{"formula": "Cd₂SnO₄", "sg": "Pbam, No. 55", "case": "Ga_Cd, 1 in 8", "xc": "r2SCAN+D3(BJ)", "calculated width of the largest electronic gap close to EF [eV]": 0.862, "calculated energy separation between the highest filled and lowest empty states [eV]": 0.000}
{"formula": "Zr₃WN₆", "sg": "Cmc2₁, No. 36", "case": "neutral Va_Zr (site 2 of 2), 40-atom cell", "xc": "r2SCAN", "calculated width of the largest electronic gap close to EF [eV]": 0.842, "calculated energy separation between the highest filled and lowest empty states [eV]": 0.842}
{"formula": "β-Li₃TaO₄", "case": "Co_Li (site 3 of 3), 1 in 12", "xc": "B1WC", "calculated width of the largest electronic gap close to EF [eV]": 3.045, "calculated energy separation between the highest filled and lowest empty states [eV]": 3.045, "net magnetic moment of the simulation cell (spin only) [Bohr magnetons]": 2, "maximum local spin moment [Bohr magnetons]": 1.977, "expt.": "undoped Li3TaO4 (C2/c): smallest direct gap 4.85 eV (diffuse reflectance)"}
{"formula": "InAl3P2Sb2", "sg": "P3m1", "case": "neutral Sb-on-In antisite, 32-atom cell", "xc": "HSE06", "calculated width of the largest electronic gap close to EF [eV]": 0.386, "calculated energy separation between the highest filled and lowest empty states [eV]": 0.386}